How well do first-principles methods describe C15 LaIr2?

### Superconducting temperature
| source | value | notes |
|---|---|---|
| measured | 0.48 K | - |
| measured | 0.5 K | Laves |
| isotropic Eliashberg theory in PBEsol | 0 K | calculated |
| PBEsol with spin–orbit coupling | 0.61 K | calculated |
| PBEsol with spin–orbit coupling, by McMillan's formula | 0.68 K | calculated |
| PBEsol with spin–orbit coupling, by Allen and Dynes formula | 0.69 K | calculated |
| anisotropic Eliashberg theory in PBEsol | 0 K | calculated |
| DFT-r2SCAN | 0 K | calculated |

### Band gap
| source | value | notes |
|---|---|---|
| measured | 0 eV | a metal, no gap |
| DFT-PBE | 0.00 eV | calculated |
| mBEEF | 0.00 eV | calculated |
| rMS-RPBEl | 0.00 eV | calculated |
| AM05+U | 0.00 eV | calculated |
| vdW-DF-cx | 0.00 eV | calculated |
| optB86b-vdW | 0.00 eV | calculated |
| WC | 0.00 eV | calculated |
| revTPSS | 0.00 eV | calculated |
| DFT (LDA) | 0.00 eV | calculated |
| DFT-PBEsol | 0.00 eV | calculated |
| DFT-HSE06 | 0.00 eV | calculated |
| r2SCAN+rVV10 | 0.00 eV | calculated |
| DFT-r2SCAN | 0.00 eV | calculated |
| r2SCAN+SOC | 0.00 eV | calculated |

### Lattice constant a
| source | value | notes |
|---|---|---|
| measured | 7.688 Å | C15 Cu2Mg type |
| measured | 7.694 Å | single crystal, single-crystal X-ray diffraction |
| optB86b-vdW | 7.688 Å | calculated |
| DFT-r2SCAN | 7.702 Å | calculated |
| DFT (LDA) | 7.59 Å | calculated |
| RPBE | 7.784 Å | calculated |
| PBE0 | 7.672 Å | calculated |
| BEEF-vdW | 7.769 Å | calculated |
| PBE+D3 | 7.661 Å | calculated |
| revPBE | 7.771 Å | calculated |
| DFT-PBE | 7.738 Å | calculated |
| HSEsol | 7.611 Å | calculated |
| DFT-HSE06 | 7.666 Å | calculated |
| B3LYP | 7.802 Å | calculated |
| r2SCAN+D3 | 7.667 Å | calculated |
| DFT-PBEsol | 7.638 Å | calculated |

### Volume
| source | value | notes |
|---|---|---|
| measured | 18.92 Å³/atom | diffraction |
| DFT-PBEsol | 18.57 Å³/atom | calculated |
| PET-OMat (a learned potential that was trained on PBE), at its own relaxed structure and not DFT's | 19.31 Å³/atom | calculated |
| SevenNet-0 (machine-learned potential) | 19.4 Å³/atom | calculated |
| revPBE+D3 | 18.5 Å³/atom | calculated |
| B3LYP | 19.79 Å³/atom | calculated |
| rVV10 | 19.97 Å³/atom | calculated |
| PBE0 | 18.82 Å³/atom | calculated |
| vdW-DF2 | 20.84 Å³/atom | calculated |
| DFT (LDA) | 18.22 Å³/atom | calculated |
| PET-MAD (a learned potential that was trained on r2SCAN), at its own relaxed structure and not DFT's | 19.17 Å³/atom | calculated |
| CHGNet 0.3.0 (machine-learned potential) | 19.5 Å³/atom | calculated |
| BLYP | 20.42 Å³/atom | calculated |
| optPBE-vdW | 19.58 Å³/atom | calculated |
| DFT-PBE | 19.31 Å³/atom | calculated |